Computed values

At the WC level, KNaTa2O6 (Amm2) (+3% biaxial strain in the (100) plane, other dimensions held) shows a computed band gap of 2.46 eV. At the LDA level, Ir3AgCu2 intermetallic (P3m1, no. 156) (with the lattice vectors of Co3AgCu2) shows a computed band gap of 0.00 eV. According to HSE12, AgCu2In5 intermetallic (Cm, no. 8) has a computed band gap of 0.00 eV. At the B1WC level, CdHfO3 (cadmium hafnium oxide) (R-3, no. 148) shows a computed band gap of 4.34 eV. According to PBEsol, Ta (Im-3m) (+1% biaxial strain in the (111) plane) has a computed band gap of 0.00 eV. Experimentally, unstrained Ta (Im-3m) has a band gap of 0 eV (a metal, no gap). At the HSE06 level, KC2N2I (C2/m, no. 12) (+2% [010] uniaxial strain) shows a computed band gap of 5.95 eV. At the HSE06 level, ferroelectric TaLiO3 (R3c, no. 161) shows a computed band gap of 5.26 eV. Experiment gives TaLiO3 (R3c) a band gap of 4.8 eV (powder, UV-vis diffuse reflectance). According to HSE06@PBE, SnSi5C6 (R3, no. 146) (uniaxial ε_[0001] = -3%, ε⊥ = 0) has a computed band gap of 3.34 eV. At the GAM level, Ga2InAs2Sb (P3m1) shows a computed band gap of 0.00 eV. At the HSE06 level, Lu3O4I (P4/mmm) (on the lattice of Lu3O4At) shows a computed band gap of 2.75 eV. At the HSEsol level, Ta2Ni12Si7 (tantalum nickel silicide) (P-3, no. 147) shows a computed band gap of 0.00 eV. At the LDA level, B2PAs (Cm) shows a computed band gap of 0.97 eV. According to PBEsol+U, Ag2TiWO6 (silver titanium tungsten oxide) (R3, no. 146) (with the lattice vectors of Ag2HfWO6) has a computed band gap of 2.06 eV. At the HSEsol level, C10H10Fe (P21/c) (at 3 GPa) shows a computed band gap of 4.89 eV. According to evGW0@r2SCAN, SrCl2 (strontium chloride) (P63/mmc, no. 194) has a computed band gap of 6.57 eV. In the lab, SrCl2 (Fm-3m) shows a band gap of 7.5 eV (Cl K and L2). At the rev-vdW-DF2 level, PtN2 (Pa-3) (+1.5% uniaxial strain along [001]) shows a computed band gap of 1.63 eV. According to LDA, Ta3NbSn2Se12 (tantalum niobium tin selenide) (P1, no. 1) (remark: doubtful: the gap is so narrow that the bands may be crossed or inverted) has a computed band gap of 0.05 eV. At the GW (G0W0 from r2SCAN) level, BaSb3 (barium antimonide) (P21/c, no. 14) (at 2 gigapascals) shows a computed band gap of 0.75 eV. According to HSE06, YScZr6Cu4 intermetallic (I4mm, no. 107) has a computed band gap of 0.00 eV. According to TM, SrLaAg2Si2 (Pmma) has a computed band gap of 0.00 eV. At the optPBE-vdW level, wurtzite InN (+3.38% shear, axes [1-100] and [11-20]) shows a computed band gap of 0.00 eV. Measurements on unstrained InN (P63mc) find a band gap of 0.7 eV (photoluminescence). At the PBE0 level, C2H6Se6 (P21/c, no. 14) (-0.5% [010] uniaxial strain) shows a computed band gap of 2.04 eV. According to HSE06, MgCu4P2 (magnesium copper phosphide) (R-3m, no. 166) has a computed band gap of 0.00 eV. At the PBEsol level, TiNb2Mn3 intermetallic (P4/mmm, no. 123) (uniaxial ε_[001] = +3.6%, ε⊥ = 0) shows a computed band gap of 0.00 eV.